At the r2SCAN level, Cl replacing S in ordered Mg$_{0.25}$Cd$_{0.25}$Zn$_{0.5}$S (space group I$\bar{4}$2m) (1/20 substitution) shows a substitutional energy of 1.4 eV. According to HSE06, Cd replacing Mo in Chevrel-phase Mo$_3$Se$_4$ (1/12 substitution) (remark: doubtful: the cell isn't fully relaxed) has a calculated largest energy gap near the Fermi level of 0.286 eV and a calculated E$_{gap}$ (HOMO-LUMO) of 0.211 eV. Experiment gives undoped Mo3Se4 (Chevrel phase, R-3) a band gap of 0 eV (a metal, no gap). At the r2SCAN level, a UAsS(100) slab (space group P4/nmm) (film 5.7 angstroms in thickness) shows a magnetization M of 0.8 μB per atom. According to HISS, neutral antisite Si on the Te sublattice in a sheet of YSiTe$_3$ (40-site supercell) has an E$_{vac}$ − E$_{CBM}$ of 4.6 eV. According to HSE06, Cd3Zn3S4Se2 (space group P-4m2) has a calculated largest energy gap near the Fermi level of 2.198 eV and a calculated E$_{gap}$ (HOMO-LUMO) of 2.198 eV. According to PBE0, the neutral H interstitial in ferric phosphate (space group P$\bar{1}$) (36-site supercell) has a calculated largest energy gap near the Fermi level of 1.776 eV, a calculated E$_{gap}$ (HOMO-LUMO) of 1.055 eV, a total magnetic moment per cell of 1 μB and a highest spin magnetic moment among all atomic sites of 4.118 μB. At the PBEsol level, ordered LaAl$_2$Sn$_{1.5}$Si$_{0.5}$ (space group Amm2) shows a volume of 23 A^3/atom. According to r2SCAN+D3(BJ)-ATM, the (110) surface of Mg4Ag5Sn (space group P4/mmm) (9.6 Å film) has a surface energy per unit area of 0.9 J/m2. At the HSE06 level, a double perovskite Sr$_2$ScSbO$_6$(010) slab (space group P2$_1$/c) (film 5.7 angstroms in thickness) shows a calculated energy band gap of 4.0 eV. According to PBEsol, the (11-20) surface of B2PSb (space group R3m) (5.2 Å film) has a work function Φ of 5.4 eV. At the HSE06 level, Sr replacing Y (14-fold site) in Y$_3$ZrRh$_4$ (space group P4/mmm) (1/12 substitution) shows a substitutional energy of 1.6 eV. At the MS0 level, Pb replacing Mg (site 1 of 2) in clinoenstatite-type magnesium metagermanate (doped with 12.5% lead) shows a calculated largest energy gap near the Fermi level of 2.249 eV and a calculated E$_{gap}$ (HOMO-LUMO) of 2.249 eV. As measured, undoped MgGeO3 (Pbca) has an optical gap of 5.68 eV (polycrystal, 295 K, diffuse reflectance).